Simulation summary

As measured, YSn3 (Pm-3m) has a Debye temperature of 210 K (calorimetric). PBE gives AuCu3-type YSn3 in Pm-3m, cubic a ν_H of 0.370, a longitudinal sound velocity v_l (polycrystalline) of 3.351 km s⁻¹, a v_t (polycrystal) of 1.520 km s⁻¹ and a Debye temperature from elastic constants of 171.4 K. PBEsol gives SrPbHf2O6 in Fm-3m, cubic (on the lattice of SrCaHf2O6) a mean NN distance of 2.209 Å and a mean distance between the lead site and the 12 closest atoms of 2.885 Å. PBE gives TiNi3Al2 in P-3m1, trigonal an average volume per atom of 13 Å^3/atom. LAK predicts that CaSrHf2O6 in P4/mmm (remark: doubtful: it includes the strain energy of another functional's geometry) has a formation enthalpy of -3.7 eV atom⁻¹. LDA gives InGaAlP3 in P3m1 (+2.4% shear strain between [1-100] and [0001]) a harmonic mean of the directional hole effective masses of 0.246 m_e, an energy difference ΔE with respect to the unstrained lattice of 1.510 meV atom⁻¹ and a τ of 0.943 GPa. BLYP gives a sheet of InSbTe3 a vacuum work function of 4.9 eV. As measured, unstrained Se (trigonal (A8), P3121) has a = 4.364, c = 4.959 Å. r²SCAN+D3(BJ) predicts that trigonal Se in P3121 (-1% uniaxial strain along [11-20]) (remark: doubtful) has a unit-cell parameter a of 4.320 Å. PET-MAD-S 1.6 (machine-learned potential) predicts that In3AlP3Sb in Amm2 has an average volume per atom of 26 Å^3/atom. PBEsol gives HfVO4 in Pc, monoclinic a computed band gap of 0.0 eV. PET-OMAD-S (machine-learned potential) gives HfTaSiGe in Pmmm, orthorhombic an average volume per atom of 17 Å^3/atom. Experimentally, unstrained TiO2 (anatase, I41/amd) has an electron mass of 1 m_e (single crystal). r2SCAN gives rutile (titanium dioxide) (-3% biaxial strain in the (001) plane, other dimensions held) an electron band mass of 0.84 m_e. PBE+D3(BJ) gives In8Te3Se3S2 in Pm, monoclinic (remark: doubtful: the gap is so narrow that the bands may be inverted) an electron band mass of 0.07 m_e. r2SCAN predicts that alpha-hafnium (at 1.5 GPa) has a density of states within about 0.2 eV of the Fermi energy of 0.666 states/eV per atom and an average Fermi velocity of 4.267 10⁵ m/s. SevenNet-0 (machine-learned potential) predicts that MnZn3 in P4/mmm, tetragonal (+0.8% biaxial strain in the (001) plane) (remark: doubtful) has an energy difference ΔE with respect to the unstrained lattice of 0.365 meV atom⁻¹ and an average in-plane stress (tensile positive) of 0.520 GPa. In the lab, Cs3CdBr5 (I4/mcm) shows a volume of 40.29 Å³/atom (diffraction). PBEsol predicts that Cs3CdBr5 in I4/mcm, tetragonal has an average volume per atom of 39 Å^3/atom. PBEsol predicts that K2NiF4-type potassium tetrafluoromanganate(II) (-0.5% biaxial strain in the (001) plane) has an average volume per atom of 16 Å^3/atom. Experimentally, BaFe2S3 (Cmcm) has a = 8.776, b = 11.225, c = 5.283 Å (295 K, powder X-ray diffraction, on the paper's own axes). PBEsol predicts that BaFe2S3 in Cmcm has a unit-cell parameter a of 8.591 Å, a b lattice parameter of 10.38 Å, a lattice constant c of 5.108 Å, a D_calc of 5.034 g cm⁻³ and a mean NN distance of 2.312 Å. LDA predicts that Ti3TaO8 in P2/m, monoclinic (on the lattice of Ti3VO8) has a computed band gap of 0.0 eV. r²SCAN+D3(BJ) gives AlB2N3 in R32, rhombohedral an average volume per atom of 11 Å^3/atom. MACE-MPA-0 (machine-learned potential) gives B20 cobalt monosilicide (+2% uniaxial strain along [001]) an average volume per atom of 11 Å^3/atom. MACE-MPA-0 (machine-learned potential) gives Ba2LaSbO6 in R-3 an elastic stiffness coefficient c44 of 48.53 GPa. optB88-vdW predicts that TaWMoP3 in Amm2, orthorhombic has a computed band gap of 0.0 eV. AM05 predicts that beta-titanium (at 2 GPa) has a density of states within about 0.2 eV of the Fermi energy of 2.249 states/eV per atom and an average Fermi velocity of 3.004 10⁵ m/s. In the lab, ZnS (P63mc) shows a volume of 19.81 Å³/atom (diffraction). r2SCAN predicts that hexagonal zinc sulphide has an average volume per atom of 19 Å^3/atom. LDA predicts that TiSiC2 in P3m1 (+1% biaxial strain in the (0001) plane) has a computed band gap of 1.1 eV. LDA gives Ag2In in P6_3/mmc, hexagonal a density of states within about 0.2 eV of the Fermi energy of 0.262 states/eV per atom. r2SCAN gives TaNb4C5 in C2/m, monoclinic (on the lattice of TaNb4N5) a computed band gap of 0.0 eV. SevenNet-l3i5 (machine-learned potential) predicts that Hg2PBr in R3m, rhombohedral has a formation enthalpy of -0.2 eV atom⁻¹. Measurements on BN (P-6m2) find a = 2.504, c = 6.661 Å (α, hexagonal). Measurements on BN (cubic, F-43m) find a density of 3.5 g/cm³ (298 K). rev-vdW-DF2 gives boron nitride (BN) in P-6m2, hexagonal a unit-cell parameter a of 2.511 Å, a lattice constant c of 6.478 Å, a D_calc of 2.331 g cm⁻³ and a mean NN distance of 1.449 Å. In the lab, Pd (Fm-3m) shows a volume of 14.75 Å³/atom (diffraction). PBE predicts that hcp palladium in P6_3/mmc, hexagonal has an average volume per atom of 16 Å^3/atom. PBEsol predicts that Ti3Mn3InSb in Amm2, orthorhombic (+0.8% biaxial strain in the (001) plane) (remark: doubtful) has a longest Ti–X distance (X = first-shell neighbor) of 3.167 Å and a strain component in the direction normal to (001) of -0.551 %. HSE06@PBE gives ZrSiC2 in R3m a computed band gap of 1.8 eV.